Within HSE06 hybrid DFT, Na₅HfAs₃ (P2₁/c, no. 14) is found to have a calculated band gap of 1.57 eV.
Within HSE06 hybrid DFT, Rb₂AgSbCl₆ (I4/m, no. 87) is found to have a calculated band gap of 2.52 eV.
Within r²SCAN+rVV10, δ-ammonium bromide is found to have a calculated band gap of 4.80 eV.
Within GW (G0W0 from r²SCAN), Na3VO4 (Pmn21) is found to have a calculated band gap of 7.04 eV.
calcium titanate (R3c, no. 161) was studied in HSE06 hybrid DFT, where its calculated band gap equals 4.39 eV. Experimentally, CaTiO3 (Pnma) has a band gap of 3.4 eV (single crystal).
Within r²SCAN+rVV10, BaAuTeCl (P4/nmm) is found to have a calculated band gap of 0.00 eV.
Within HSE06 hybrid DFT, K₃Au₃Sb₂ (R3̄m, no. 166) is found to have a calculated band gap of 1.39 eV.
Within HSE06 hybrid DFT, K2PdBr4 (P4/mmm) is found to have a calculated band gap of 2.56 eV. In the lab, it shows an optical gap of 1.82 eV (single crystal, 8 K, optical absorption).
Within r²SCAN+rVV10, NaCa₄TlN₂ (P6̄m2, no. 187) is found to have a calculated band gap of 0.00 eV.
Within r2SCAN meta-GGA, Li₆BeO₄ (Cmcm, no. 63) is found to have a calculated band gap of 6.09 eV.
Within HSE06 hybrid DFT, Ba₂HgWO₆ (Fm3̄m, no. 225) is found to have a calculated band gap of 3.87 eV.
Sr2ZnMoO6 (I4/m) was studied in r2SCAN meta-GGA, where its calculated band gap equals 2.51 eV. In the lab, it shows a band gap of 2.7 eV (powder, diffuse reflectance).